{"formula": "Ni2AgSn", "sg": "Fm-3m, No. 225", "xc": "DFT-LDA", "average volume per atom [Å^3/atom]": 13.8}
{"formula": "layered LiCoO2", "sg": "R-3m", "case": "+2.4% biaxial strain in the (0001) plane", "xc": "PET-OMat-S (machine-learned potential)", "average volume per atom [Å^3/atom]": 8.4, "experiment": "unstrained LiCoO2 (R-3m): volume 8.06 Å³/atom (diffraction)"}
{"formula": "CaCuN", "sg": "P63/mmc", "xc": "DFT (PBEsol)", "average volume per atom [Å^3/atom]": 13.0}
{"formula": "NaNO2", "sg": "Imm2", "case": "-1% biaxial strain in the (010) plane", "xc": "r2SCAN meta-GGA", "average volume per atom [Å^3/atom]": 12.6, "experiment": "unstrained NaNO2 (Imm2): volume 13.92 Å³/atom (diffraction)"}
{"formula": "L12 PdCu3", "sg": "Pm-3m", "xc": "PET-OMAD-S (machine-learned potential)", "average volume per atom [Å^3/atom]": 12.2, "experiment": "volume 12.56 Å³/atom (diffraction)"}
{"formula": "anatase titanium dioxide", "case": "at p = 7.5 GPa", "xc": "DFT (PBE)", "average volume per atom [Å^3/atom]": 11.3, "experiment": "TiO2 (I41/amd) at ambient pressure: volume 11.17 Å³/atom (diffraction)"}
{"formula": "CsNa3I4", "sg": "Pm-3m", "xc": "DFT-LDA", "average volume per atom [Å^3/atom]": 38.7}
{"formula": "CaZn2P2", "sg": "P-3m1", "case": "-3% uniaxial strain along [0001]", "xc": "PET-OMat-S (machine-learned potential)", "average volume per atom [Å^3/atom]": 19.0, "experiment": "unstrained CaZn2P2 (P-3m1): volume 19.31 Å³/atom (diffraction)"}
{"formula": "WPtGe2", "sg": "Fm-3m", "xc": "r2SCAN meta-GGA", "average volume per atom [Å^3/atom]": 15.1}
{"formula": "ScGa2AlN4", "sg": "Cmmm, No. 65", "xc": "PET-OMAD-S (machine-learned potential)", "average volume per atom [Å^3/atom]": 9.6}
{"formula": "B2AlN3", "sg": "Imm2, No. 44", "xc": "DFT (PBEsol)", "average volume per atom [Å^3/atom]": 7.2}
{"formula": "HfTa2CN2", "sg": "P3m1, No. 156", "xc": "DFT (PBE)", "average volume per atom [Å^3/atom]": 11.3}
{"formula": "lead (Pb)", "sg": "Fm-3m, No. 225", "case": "at p = 2 GPa", "xc": "MEAM (force field)", "average volume per atom [Å^3/atom]": 29.1, "experiment": "Pb (Fm-3m) at ambient pressure: volume 30.33 Å³/atom (diffraction)"}
{"formula": "delafossite YCuO2", "sg": "R-3m, No. 166", "xc": "DFT (PBEsol)", "average volume per atom [Å^3/atom]": 15.0}
{"formula": "CrB-type calcium monosilicide", "case": "(001) plane strained biaxially by +1.6%", "xc": "PBE+D3", "average volume per atom [Å^3/atom]": 23.7, "experiment": "unstrained CaSi (Cmcm): volume 24.22 Å³/atom (diffraction)"}
{"formula": "aluminum phosphate (AlPO4)", "sg": "I-4, No. 82", "case": "at p = 8 GPa", "xc": "PET-MAD-S 1.6 (machine-learned potential)", "average volume per atom [Å^3/atom]": 11.7, "experiment": "AlPO4 (P3121) at ambient pressure: volume 12.89 Å³/atom (diffraction)"}